DFT results

1. triclinic Na2VIO7 in P-1: r²SCAN+U atomic volume 12.4 Å³/atom
2. Li5Sc2Zr3S10 in P3m1: DFT (r2SCAN) net magnetic moment μ 0.00 μ_B/atom
3. alpha-chromium(III) oxyhydroxide in R3m: spin-polarised G₀W₀@HSE06 (with PBE+U's spin-orbit coupling added) energy separation between spin-up and spin-down conduction band minima from one-shot GW on HSE06 with spin-orbit interaction 0.00 eV, SOC-corrected G₀W₀ bandgap (HSE06 starting point) 5.64 eV, HSE06+G0W0+SOC energy of the lowest empty d level relative to the conduction band minimum 0.00 eV
4. Cs2BeCo2Te4 in P42/nnm: r²SCAN+rVV10 mass density 5.27 g cm⁻³, energy relative to the most stable decomposition products 65 meV/atom, cohesive energy 3.39 eV atom⁻¹
5. stannite-type CuMn2InSe4: DFT (r2SCAN) formation energy -0.74 eV atom⁻¹
6. rhombohedral strontium nitride chloride in R-3m: r²SCAN+rVV10 mass density 4.11 g cm⁻³, energy relative to the most stable decomposition products -100 meV/atom, cohesive energy 4.25 eV atom⁻¹
7. monoclinic NaCu2VSe4 in P2, spin-unpolarized: r²SCAN+rVV10 formation energy -0.69 eV atom⁻¹
8. gray arsenic: r²SCAN+rVV10 atomic volume 21.9 Å³/atom [measured: volume = 21.53 Å³/atom (diffraction)]